## Ni4InSn7 [Amm2]
DFT-PBEsol results
bulk elastic modulus: 102 GPa

## Mg2Zn3S2Te3 [R3m]
PBE0+SOC results
V/N: 27 Å³ per atom

## Si2CGe [Fmm2], -2.4% [001] uniaxial strain
SCAN+rVV10 results
computed Eg: 0.0 eV

## Co2Al2SiGe [Imma]
hybrid DFT (HSE06) results
density of states within about 0.4 eV of the Fermi energy: 0.238 states/eV per atom
spin polarization near the Fermi level: 10.69 %
largest on-site spin moment: 0.822 Bohr magnetons

## K2CaMg2Te4 [C2/m]
DFT (r2SCAN) results
⟨d⟩ from the Mg site to its 4 NNs: 2.810 Å

## Na2ScSbSe4 [P2/m]
MS0 results
E_f: -1.2 eV/atom

## Zn6S5Se [C2/m]
DFT-PBEsol results
E_f: -0.5 eV/atom

## ordered Sr1.75Ca0.25As [R3m]
DFT-PBEsol results
density of states within about 0.4 eV of the Fermi energy: 0.576 states/eV per atom
GH: 8.11 GPa
E_Hill: 20.85 GPa
elastic tensor component C11: 42.84 GPa
elastic tensor component C12: 13.78 GPa
elastic tensor component C13: 5.95 GPa

## TaPt2 [I4/mmm]
r2SCAN-L results
E_f: -0.7 eV/atom

## ScIn2AlN4 [R-3m]
PBEsol on HSE06 bands with spin–orbit coupling results
orientation-averaged electron mobility at room temperature: 200.8 cm²/(V s)
basal-plane component of the electron mobility tensor at room temperature: 196.9 cm²/(V s)
electron mobility along the c axis at room temperature: 208.4 cm²/(V s)
300 K electron mobility averaged within the strain plane: 196.9 cm²/(V s)
300 K electron mobility, perpendicular to the plane of strain: 208.4 cm²/(V s)

## Li2ZnGeS4 [I-42m]
r2SCAN-L results
remark: doubtful: it includes the strain energy of another functional's geometry
E_f: -1.0 eV/atom

## MgLuAlO4 [Imma]
hybrid DFT (HSE06) results
computed minimum direct energy gap: 5.052 eV

## Ru2CoAl4 [R-3m]
DFT-PBEsol results
density of states within about 0.2 eV of the Fermi energy: 0.507 states/eV per atom

## TaRh2B4 [Immm], +1.5% [001] uniaxial strain
DFT (r2SCAN) results
length of lattice vector a: 3.116 Å
b lattice parameter: 3.263 Å
unit-cell parameter c: 13.11 Å
theoretical density: 10.72 g/cm3
⟨dNN⟩: 2.029 Å
smallest first-neighbour distance of boron: 1.828 Å

## AsScSeTe2 [R-3m]
rVV10 results
minimum optical phonon frequency ω_min at the Γ point (imaginary modes negative): 18.35 cm⁻¹

## SiGe2 [Imm2]
DFT (r2SCAN) results
minimum optical phonon frequency ω_min at the Γ point (imaginary modes negative): 94.77 cm⁻¹

## Mg2CuInSe4 [I-42m]
DFT-PBEsol results
remark: without LO-TO splitting
highest Γ-point phonon frequency: 291 cm⁻¹

## Ca2Pd3Zn [R-3m]
DFT (LDA) results
E_f: -0.8 eV/atom

## TiNi6P4 [P-6m2]
rVV10 results
V/N: 12 Å³ per atom

## Cu2ZnI3Cl [Cm]
DFT-PBEsol results
polycrystalline longitudinal elastic wave velocity vl: 3.008 km s⁻¹
transverse wave speed cT in a polycrystalline solid: 1.602 km s⁻¹
θD from elastic constants: 175.9 K

## Heusler HfNi2Ga, constrained to the TiNi2Ga lattice
DFT-PBEsol results
net magnetization: 0.0 μB/atom

## TaNbGaB [Cm]
hybrid DFT (HSE06) results
E_f: -0.6 eV/atom

## Mg6Se2TeS3 [P1]
GAM results
me*: 0.24 m_e

## Sn2ZrS3Se3 [P3m1], under 2 GPa
HSE06+D3(BJ) results
V/N: 22 Å³ per atom

## MnCuSe2 [P-4m2]
SCAN+rVV10 results
computed Eg: 0.0 eV

## Ba2Ti3O8 [C2/m]
MVS results
hole effective mass (harmonic mean over directions): 1.923 m_e

## Rh4Pt [I4/m], on the lattice of Rh4Ni
MACE-MPA-0 (machine-learned potential) results
minimum optical phonon frequency ω_min at the Γ point (imaginary modes negative): 151.3 cm⁻¹

## Cu2HgGeS2Te2 [C2], biaxially strained by +1% in the (010) plane
PET-OMat-S (machine-learned potential) results
minimum optical phonon frequency ω_min at the Γ point (imaginary modes negative): 37.91 cm⁻¹

## InGa3Al4As8 [R3m]
DFT (r2SCAN) results
hole effective mass (harmonic mean over directions): 0.285 m_e
GH: 42.97 GPa
E_Hill: 107.4 GPa
elastic tensor component C11: 136.4 GPa
elastic tensor component C12: 42.80 GPa

## Cs2AcLaTeS3 [Pm]
DFT (r2SCAN) results
computed minimum direct energy gap: 2.301 eV

## half-Heusler ScAuSn
PET-OMat-S (machine-learned potential) results
V/N: 23 Å³ per atom
observed: volume 22.04 Å³/atom (diffraction)

## calcium oxide, biaxially strained by -2% in the (110) plane
DFT-PBEsol results
remark: without LO-TO splitting
highest Γ-point phonon frequency: 327 cm⁻¹
observed: unstrained CaO (Fm-3m): highest zone-centre phonon 295 cm⁻¹ (infrared dielectric response)